DFT results

According to HSEsol, NaCl-type CdSe has a calculated band gap of 0.2 eV. In the lab, CdSe (hexagonal, P63mc) shows a band gap of 1.7 eV.

According to r2SCAN+rVV10, cubic RhSbSe (P213) has a calculated band gap of 0.9 eV.

According to hybrid DFT (HSE06), tetragonal CuGaSi2As4 (I-42m) has a calculated band gap of 0.6 eV.

At the hybrid DFT (HSE06) level, LuCu2ScS4 (Pmc21) shows a calculated band gap of 2.0 eV.

At the hybrid DFT (HSE06) level, orthorhombic TlPO4 (Cmcm) shows a calculated band gap of 2.5 eV.

According to hybrid DFT (HSE06), anti-La2O3-type Mg3N2 has a calculated band gap of 2.9 eV. As measured, Mg3N2 (anti-bixbyite, Ia-3) has a band gap of 2.8 eV.

According to r2SCAN+rVV10, SrLuCuTe3 (Cmcm) has a calculated band gap of 0.8 eV.

At the HSE06+D3 level, triclinic (C12H8Cl)Cl (P-1) shows a calculated band gap of 3.4 eV.

At the hybrid DFT (HSE06) level, InAlP2 (Pna21) shows a calculated band gap of 2.5 eV. As measured, Al0.5In0.5P (alloy, F-43m) has a smallest direct gap of 2.69 eV (film, 5 K).

At the DFT (r2SCAN) level, hexagonal Pa2Cu3Al (P63/mmc) shows a calculated band gap of 0.0 eV.

At the HSE06+D3 level, hexagonal CuBr (P63/mmc) shows a calculated band gap of 2.3 eV. Experimentally, CuBr (F-43m) has a band gap of 3.0 eV (approximate).

At the DFT (r2SCAN) level, tetragonal ScAgSn2 (P4/mmm) shows a calculated band gap of 0.0 eV.